Simulation summary

According to DFT-PBEsol, O6Pb2SnTi (P4mm) (-1% uniaxial strain along [100]) has a mean atomic volume of 13.1 Å^3/atom.
At the DFT-PBE level, open-framework elemental silicon (Si24) (Cmcm) (-1.5% biaxial strain in the (001) plane) (remark: without LO-TO splitting) shows a highest-frequency Γ mode without LO–TO splitting of 537 1/cm. In the lab, unstrained Si (diamond, Fd-3m) shows a highest zone-centre phonon of 15.56 THz, or 519 cm⁻¹ (Raman spectroscopy).
According to DFT-PBEsol, P2S6Zr (Fdd2) has an electron band mass of 1.74 m_e.
At the DFT-PBE level, CrN7Ti3Zr3 (Cm) shows an average nearest-neighbor distance at the 6-coordinate Cr site of 2.177 Å.
At the DFT-PBE level, tantalum(V) oxide (Cmmm) shows a calculated direct band gap of 2.781 eV. Experimentally, Ta2O5 (Amm2) has a band gap of 4.0 eV (powder, diffuse reflectance).
At the DFT (LDA) level, MoReS2Se2 (P3m1) shows a DOS near E_F (about ±0.4 eV) of 0.465 states/eV per atom and a largest on-site spin moment of 0.000 Bohr magnetons.
According to PBE+U, Cd8Eu2Sn3Sr (Pnnm) has a heat of formation of -0.34 eV atom⁻¹.
At the DFT-PBEsol level, lanthanum iron oxide (Pm-3m) (at 6 GPa) shows a mean atomic volume of 10.7 Å^3/atom. As measured, LaFeO3 (Pnma) at ambient pressure has a volume of 12.11 Å³/atom (diffraction).
According to r²SCAN+rVV10, PtS4Sn (P-3m1) has a harmonic mean of the directional hole effective masses of 0.977 m_e.
At the DFT-r2SCAN level, Ge6Se7Sn2Te (Pm) (+1.5% biaxial strain in the (001) plane) shows a cell parameter a of 10.10 Å, a cell parameter along the b axis of 4.089 Å, a c lattice constant of 10.67 Å, a D_calc of 5.469 g cm⁻³, an avg. NN distance r_NN of 2.679 Å and a minimum first-shell distance around Se of 2.582 Å.
At the DFT-PBEsol level, Cd3SeTe2 (P3m1) (at 1.5 GPa) shows a calculated energy gap of 0.33 eV.
According to DFT-PBEsol, Ti2MoGeSi5 (Cm) has a mean atomic volume of 14.0 Å^3/atom.